Calculated properties

Compound, Symmetry, System, Method, Remark, Result, experiment
La2Ir2Au, Immm, -, rev-vdW-DF2, doubtful: it includes the strain energy of another functional's geometry, ΔHf -0.7 eV per atom, -
tetragonal potassium sodium zinc phosphide KNaZn2P2, No. 99, on the lattice of RbNaZn2P2, DFT-LDA, -, computed minimum direct band gap 0.547 eV, -
monoclinic AsTe2, No. 12, -, rVV10, -, atomic volume 31 Å^3/atom, -
tetragonal Ti2CuHg intermetallic, No. 123, -, RPA@PBEsol, doubtful: it includes the strain energy of another functional's geometry, mixing enthalpy with respect to P4/mmm TiHg and P4/mmm TiCu 22.37 meV/atom, -
MgHf3N, Pm-3m, -, r2SCAN meta-GGA, -, "Poisson's ratio (Voigt–Reuss–Hill average) 0.296; longitudinal acoustic velocity (polycrystalline average) 4.714 km/s; speed of sound (shear waves, polycrystal) 2.537 km/s; ΘD (elastic) 324.7 K", -
half-Heusler TiNiSi, -, -, DFT (PBEsol), -, ΔHf -0.8 eV per atom, -
HgZn3Te4, P3m1, -, r²SCAN+SOC, doubtful: it includes the strain energy of another functional's geometry, ΔHf -0.5 eV per atom, -
tetragonal TaCu3Zn2 intermetallic, No. 123, -, OFR2, -, electronic DOS in a window of about ±0.2 eV centered on the Fermi energy 0.400 states/eV per atom, -
tetragonal Pb4PBiO, No. 107, on the lattice of Ba4PBiO, r2SCAN meta-GGA, without LO-TO splitting, ω_max(Γ) 398 cm-1, -
trigonal sodium lithium actinium phosphide NaLi2AcP2, No. 164, -, DFT-LDA, doubtful, ε∞ (isotropic average) 10.59; directionally averaged long-wavelength refractive index 3.254, -
cubic NbNiCuIn intermetallic, No. 216, -, SCAN+rVV10, -, electronic DOS in a window of about ±0.2 eV centered on the Fermi energy 0.493 states/eV per atom; Fermi-surface average of vF 4.120 10⁵ m/s, -
rhombohedral scandium indium sulfide ScInS2, No. 160, -, r²SCAN+rVV10, -, atomic volume 22 Å^3/atom, -
orthorhombic titanium nickel boride TiNiB, No. 63, -, DFT (PBEsol), without LO-TO splitting, ω_max(Γ) 849 cm-1, -
tetragonal TiWAl intermetallic, No. 107, -, r2SCAN meta-GGA, -, ΔHf -0.1 eV per atom, -
rhombohedral calcium rhodium arsenide Ca2Rh3As, No. 166, +0.5% biaxial strain in the (0001) plane, r2SCAN meta-GGA, -, a-axis length 5.551 Å; c 11.88 Å; mass per unit volume 7.291 g/cc; average nearest-neighbor distance 2.671 Å; shortest Rh–neighbor distance in the first coordination shell 2.547 Å; d_max from Rh to its first coordination shell 3.163 Å, -
tetragonal MgSO4 (magnesium sulphate), No. 82, -, PET-MAD-S 1.6 (machine-learned potential), -, atomic volume 17 Å^3/atom, MgSO4 (Pnma): volume 11.35 Å³/atom (diffraction)
orthorhombic TaNb3Mo4 intermetallic, No. 47, -0.8% uniaxial strain along [010], HSE06 hybrid DFT, -, computed band gap 0.0 eV, -
BaSrCa3Te5, Cm, -, HSE06 hybrid DFT, doubtful: it includes the strain energy of another functional's geometry, mixing enthalpy with respect to C2/m BaCa4Te5 and C2/m BaSr4Te5 4.731 meV/atom, -
hexagonal hafnium tantalum nitride HfTaN2, No. 194, -, HSE06 hybrid DFT, doubtful: it includes the strain energy of another functional's geometry, ΔHf -1.4 eV per atom, -
KAlS2, P-4m2, -, DFT (PBEsol), -, ΔHf -1.1 eV per atom, -
tetragonal CuPt4 intermetallic, No. 87, -0.8% biaxial strain in the (001) plane, PET-MAD-S 1.6 (machine-learned potential), -, atomic volume 15 Å^3/atom, -
cubic TiCr2 intermetallic, No. 227, +1% uniaxial strain along [111], DFT-LDA, -, wavenumber of the lowest-lying optical phonon at the Brillouin zone centre (negative if imaginary) 235.5 cm-1, -
monoclinic YCuAl intermetallic, No. 12, -, MACE-MPA-0 (machine-learned potential), -, "Hill shear modulus 31.90 GPa; E_VRH 83.37 GPa; Poisson's ratio (Voigt–Reuss–Hill average) 0.307; longitudinal acoustic velocity (polycrystalline average) 4.743 km/s; speed of sound (shear waves, polycrystal) 2.504 km/s; ΘD (elastic) 309.5 K", -
rock-salt titanium mononitride, No. 225, +1% biaxial strain in the (111) plane, DFT-LDA, -, computed band gap 0.0 eV, "unstrained TiN (rock-salt (B1), Fm-3m): band gap 0 eV (a metal, no gap)"
tetragonal AlLaCu intermetallic, No. 129, -, HSE06 hybrid DFT, -, bulk modulus 38 GPa, -
orthorhombic SiGeO4, No. 18, -, PET-OMat-S (machine-learned potential), -, atomic volume 9 Å^3/atom, -
trigonal Al3N2P, No. 157, -, vdW-DF-cx, doubtful: it includes the strain energy of another functional's geometry, ΔHf -1.1 eV per atom, -
Al5P2As3, I-4m2, +2% biaxial strain in the (110) plane, PBE0, -, computed minimum direct band gap 2.872 eV, -
trigonal MgZn3Se2Te2, No. 156, -1.2% biaxial strain in the (0001) plane, HSE06 hybrid DFT, -, computed minimum direct band gap 1.645 eV; E(ε) − E(0) 2.382 meV/atom; direction-averaged in-plane stress σip (positive for tension) -1.195 GPa, -
cubic Na3VO4 (trisodium vanadate), No. 215, -, PET-OMat-S (machine-learned potential), -, wavenumber of the lowest-lying optical phonon at the Brillouin zone centre (negative if imaginary) 141.8 cm-1; mean κ_lat (T = 300 K) 5.993 W/(m K); orientation-averaged phonon thermal conductivity at 300 K for isotopically pure material 6.004 W/(m K), -
orthorhombic calcium manganese silver germanide Ca2Mn3AgGe4, No. 21, -, DFT (PBEsol), doubtful, atomic volume 18 Å^3/atom, -
tetragonal Mg2SiO4 (dimagnesium silicate), No. 122, at 6 GPa, r2SCAN meta-GGA, -, atomic volume 10 Å^3/atom, Mg2SiO4 (Pnma) at ambient pressure: volume 10.37 Å³/atom (diffraction)